Simulation summary

vacancy-ordered double perovskite Rb2TeBr6 (space group Fm-3m) | r2SCAN | calculated VBM–CBM gap: 2.13 eV; vs experiment: band gap = 2.19 eV (experimental optical value tabulated in a review)
Re4Si7 (space group Cm, monoclinic), structure from r2SCAN relaxation | r²SCAN with its own U and V (remark: with U alone) | calculated VBM–CBM gap: 0.60 eV; vs experiment: ReSi1.75 (alloy, triclinic, P1): band gap = 0.12 eV (298 K, indirect, optical measurements)
Bi2Ge3O9 (space group P63/m, hexagonal) | RPBE | calculated VBM–CBM gap: 3.25 eV
marcasite-type ruthenium diphosphide (space group Pnnm, orthorhombic) | r²SCAN+rVV10 | calculated VBM–CBM gap: 0.62 eV; vs experiment: optical gap = 0.8 eV (single crystal, 298 K, contains 0.85 wt% Sn from flux, optical absorption edge)
calcite-type cadmium carbonate | PBE0 | calculated VBM–CBM gap: 5.43 eV
EuZn2P2 (space group P-3m1, trigonal) | vdW-DF2 | calculated VBM–CBM gap: 0.00 eV
K2EuSiSe5 (space group P21/c, monoclinic) | r²SCANh | calculated VBM–CBM gap: 1.48 eV; vs experiment: band gap = 2.0 eV (monoclinic)
alpha-GeSe (space group Pnma) | r²SCAN+D4 | calculated VBM–CBM gap: 1.08 eV; vs experiment: band gap = 1.14 eV (orthorhombic, single crystal)
stannite copper cadmium tin selenide (space group I-42m, tetragonal) | SCAN | calculated VBM–CBM gap: 0.00 eV; vs experiment: band gap = 0.96 eV (tetragonal)
Y2Mo4O15 (space group P21/c, monoclinic), structure from r2SCAN relaxation | evGW0 | calculated VBM–CBM gap: 6.12 eV; vs experiment: band gap = 3.5 eV (monoclinic, powder, UV-vis diffuse reflectance)
stibnite antimony trisulfide, structure relaxed with r2SCAN+rVV10 | PBEsol-1/2 | calculated VBM–CBM gap: 2.26 eV; vs experiment: band gap = 1.7 eV (antimonite)
cobalt diphosphide (space group P21/c, monoclinic) | BLYP | calculated VBM–CBM gap: 0.39 eV; vs experiment: band gap = 0.34 eV (powder, temperature dependence of resistivity)
CsGeB3O7 (space group Pna21, orthorhombic), structure from r2SCAN relaxation | G0W0@r²SCAN | calculated VBM–CBM gap: 8.32 eV; vs experiment: band gap = 5.76 eV
Ga4SnS7 (space group Pc, monoclinic), structure from r2SCAN relaxation | HSE06 | calculated VBM–CBM gap: 3.24 eV; vs experiment: band gap = 3.1 eV
zirconium germanate (space group I41/a, tetragonal) | B3LYP | calculated VBM–CBM gap: 5.94 eV
Ru2VGe (space group Fm-3m, cubic) | r2SCAN | calculated VBM–CBM gap: 0.00 eV
TlAgSe2 (space group P-31m, trigonal), structure relaxed with r2SCAN+rVV10 | HSE06 | calculated VBM–CBM gap: 0.00 eV; vs experiment: TlAgSe2 (phase not stated): band gap = 0.72 eV
Hg3AsS4Cl (space group P63mc, hexagonal), structure from r2SCAN relaxation | B3LYP (remark: it relaxed far from the starting structure) | calculated VBM–CBM gap: 2.68 eV; vs experiment: band gap = 2.41 eV (optical absorption)
AuTeI (space group P21/c, monoclinic), structure relaxed with r2SCAN+rVV10 | r²SCAN0 | calculated VBM–CBM gap: 2.09 eV; vs experiment: optical gap = 0.9 eV (approximate value, spectral reflectance)
indium fluoride (space group R-3c, rhombohedral) | B3LYP | calculated VBM–CBM gap: 6.34 eV; vs experiment: band gap = 8.2 eV
monticellite (CaMgSiO4) (space group Pnma) | PBE | calculated VBM–CBM gap: 4.66 eV
orthorhombic germanium monosulfide (space group Pnma, orthorhombic) | PBEsol | calculated VBM–CBM gap: 0.83 eV; vs experiment: band gap = 1.59 eV (single crystal, room-temperature absorption)
tetradymite-type Sb2Te2Se | HSEsol | calculated VBM–CBM gap: 0.21 eV; vs experiment: band gap = 0.34 eV (296 K, optical transmission)
BaAl4Se7 (space group Pc, monoclinic), structure relaxed with r2SCAN+rVV10 | LC-ωPBE | calculated VBM–CBM gap: 8.08 eV
palmierite-type barium orthovanadate, structure from r2SCAN relaxation | an optimally tuned hybrid with spin-orbit coupling | calculated VBM–CBM gap: 6.10 eV; vs experiment: band gap = 3.8 eV (powder, diffuse reflectance)
orthorhombic perovskite strontium zirconate (space group Pnma, orthorhombic) | HSE06 | calculated VBM–CBM gap: 5.33 eV
PbCl2-type thorium disulfide | B3LYP | calculated VBM–CBM gap: 2.61 eV
rock-salt rubidium iodide | PBE | calculated VBM–CBM gap: 3.78 eV; vs experiment: band gap = 6.1 eV (rocksalt)
PbVO2(SeO3)F (space group Pbca, orthorhombic) | HSE06+D3 | calculated VBM–CBM gap: 4.09 eV; vs experiment: PbVO2(SeO3)F (orthorhombic): band gap = 2.69 eV
ottemannite tin sesquisulfide | rVV10 | calculated VBM–CBM gap: 0.49 eV; vs experiment: band gap = 1.14 eV (powder, optical measurement)
CdMoTeO6 (space group P-421m), on the r2SCAN+rVV10 structure | r²SCAN with spin-orbit coupling | calculated VBM–CBM gap: 3.44 eV; vs experiment: band gap = 3.59 eV (tetragonal)
rock-salt EuS (space group Fm-3m) | HSE06 | calculated VBM–CBM gap: 0.75 eV; vs experiment: band gap = 1.65 eV